DFT results

BEEF-vdW predicts that Sr2La2CoRh (space group C2/m) (2 + 2 superlattice) has a density of states within about 0.4 eV of the Fermi level of 1.033 states/eV per atom. r2SCAN gives RbKO2 (space group C2/m) (2 + 2 superlattice) a volume of 20.5 Å³/atom. PBEsol gives rhombohedral Pd3CoFe (space group R3m, #160) a density of states within about 0.4 eV of the Fermi level of 1.038 states/eV per atom, a spin polarisation near the Fermi level of -60.68 % and a largest spin moment on one atom of 2.912 μB. PBEsol gives orthorhombic CaBaO4 (space group Cmme, #67) (superlattice period 2 + 2) a mean electron mass of 0.67 m_e. r2SCAN gives orthorhombic PdCoGe2 (space group Pmc2_1, #26) (superlattice period 1 + 1) a density of 8.935 g/cm³, a mean distance to the nearest neighbour of 2.374 Å, a lattice constant a of 3.454 Å, a lattice constant b of 6.168 Å, a lattice constant c of 5.420 Å and a mean distance from Pd to its 10 nearest neighbours of 2.703 Å. PBEsol gives CaCo2Ga2 (space group Fddd) a density of states within about 0.4 eV of the Fermi level of 0.698 states/eV per atom. r2SCAN predicts that orthorhombic AuAgTi2 (space group Pmm2, #25) (superlattice period 3 + 3) has a density of 9.764 g/cm³, a mean distance to the nearest neighbour of 2.830 Å, a lattice constant a of 2.960 Å, a lattice constant b of 13.90 Å, a lattice constant c of 4.967 Å and a mean distance from Ag to its 12 nearest neighbours of 2.894 Å. r2SCAN-L predicts that B19 IrW (remark: doubtful: it includes the strain energy of another functional's geometry) has an energy of formation of -0.27 eV/atom. HSE06 gives CdZn2Bi2 (space group P-3m1) a calculated band gap of 0.00 eV. MS2 gives tetragonal GaZnNi2Pd2Hf2 (space group P-4m2, #115) (superlattice period 1 + 1) a density of states within about 0.4 eV of the Fermi level of 0.602 states/eV per atom. PET-OMAD-S (machine-learned potential) predicts that NiAs-type barium oxide (space group P6_3/mmc, #194) has an elastic constant C44 of 24.41 GPa, a Poisson's ratio (Hill average) of 0.326, a longitudinal speed of sound in a polycrystal of 4.149 km/s, a transverse speed of sound in a polycrystal of 2.110 km/s and an elastic Debye temperature of 258.7 K. When BaO (Fm-3m) is measured, the Poisson's ratio is 0.297 (isotropic average of measured elastic constants) and the Debye temperature is 320 K. When BaO (rock salt, Fm-3m) is measured, the longitudinal speed of sound is 4.523 km/s (298 K, adiabatic, Hill average of single-crystal constants, ultrasonic pulse) and the transverse speed of sound is 2.473 km/s (280 K, adiabatic, Hill average of single-crystal constants, ultrasonic pulse). rev-vdW-DF2 predicts that orthorhombic NiMnSeS (space group Pmm2, #25) (superlattice period 3 + 3) has a volume of 17.2 Å³/atom. PBEsol predicts that La2AuZnSiGe (space group P-6m2) (1 + 1 superlattice) has a density of states within about 0.4 eV of the Fermi level of 0.672 states/eV per atom. r2SCAN gives rhombohedral Cu3K2RbP2 (space group R-3m, #166) a hole mass (harmonic mean over directions) of 0.838 m_e. LAK predicts that hexagonal SnCu3 (space group P6_3/mmc, #194) has a reflectance at 589 nm of 54.38 %, a refractive index at 589 nm of 3.216, an extinction coefficient at 589 nm of 3.229, a refractive index at 193 nm of 1.319 and an extinction coefficient at 193 nm of 2.047. HISS predicts that orthorhombic TiZrHf4N2 (space group Cmmm, #65) (superlattice period 1 + 1) has a calculated band gap of 0.00 eV. PET-OMat-S (machine-learned potential) predicts that Hf2TaNbMn4 (space group P4/mmm) (1 + 1 superlattice) has an energy of formation of -0.20 eV/atom. SevenNet-l3i5 (machine-learned potential) predicts that tetragonal CoRuTiSc (space group P4mm, #99) has a shear modulus (Hill average) of 48.22 GPa, a Young's modulus (Hill average) of 133.5 GPa, an elastic constant C11 of 297.8 GPa, an elastic constant C12 of 144.6 GPa, an elastic constant C13 of 141.8 GPa and an elastic constant C33 of 281.4 GPa. r2SCAN predicts that CaCoRuSiGe (space group P4mm) (1 + 1 superlattice) has a density of 6.073 g/cm³, a mean distance to the nearest neighbour of 2.490 Å, a lattice constant a of 4.036 Å, a lattice constant c of 10.10 Å, a mean distance from Co to its 4 nearest neighbours of 2.317 Å and a mean distance from Ru to its 4 nearest neighbours of 2.387 Å. rVV10 gives a two-dimensional structure of boron monoselenide (parallel bilayer, Se-on-B stacking) an electron affinity of 3.30 eV. HSE06 gives monoclinic CdMgTeSe (space group Cm, #8) (superlattice period 2 + 2) (remark: doubtful: it includes the strain energy of another functional's geometry) an energy of formation of -0.81 eV/atom. MS-B86bl gives tetragonal SnGaHf4 (space group P4/mcc, #124) (superlattice period 1 + 1) (remark: doubtful) a refractive index at 193 nm of 2.031. PBEsol+SOC gives tetragonal Ni4Co2MoMn (space group P4/mmm, #123) (superlattice period 1 + 1) a density of states within about 0.4 eV of the Fermi level of 1.001 states/eV per atom, a largest spin moment on one atom of 3.095 μB and a largest orbital moment on one atom, in size of 0.028 μB. MACE-MPA-0 (machine-learned potential) predicts that monoclinic PtPdB (space group P2/m, #10) (superlattice period 2 + 2) (remark: doubtful: it relaxed to a cell whose proportions differ from the given one's by over 8%) has a bulk modulus of 200 GPa. PET-OMat-S (machine-learned potential) gives tetragonal CoIrMo2 (space group P4/mmm, #123) a volume of 14.0 Å³/atom. r2SCAN gives rhombohedral IrRuGaTi (space group R-3m, #166) (superlattice period 2 + 2) an energy of formation of -0.80 eV/atom. PBEsol+SOC gives tetragonal GaNbTa (space group I4mm, #107) a density of states within about 0.4 eV of the Fermi level of 0.841 states/eV per atom. r2SCAN gives Sr2FeCuO4 (space group Amm2) (1 + 1 superlattice) a density of states within about 0.4 eV of the Fermi level of 0.134 states/eV per atom, a spin polarisation near the Fermi level of 4.38 % and a largest spin moment on one atom of 3.174 μB. PBEsol gives orthorhombic indium niobate (space group Cmcm, #63) a volume of 14.7 Å³/atom. Experimentally, InNbO4 (P2/c) has a volume of 11.96 Å³/atom (diffraction). r2SCAN predicts that tetragonal Pd2Ni2GeSi (space group P4mm, #99) (superlattice period 1 + 1) has a calculated band gap of 0.00 eV. HSE06 gives O1-nickel dioxide (remark: doubtful: it includes the strain energy of another functional's geometry) an energy of formation of -0.66 eV/atom. HSE06 predicts that orthorhombic VNbKCsN4 (space group Pmm2, #25) (superlattice period 2 + 2) has an energy of formation of -0.84 eV/atom.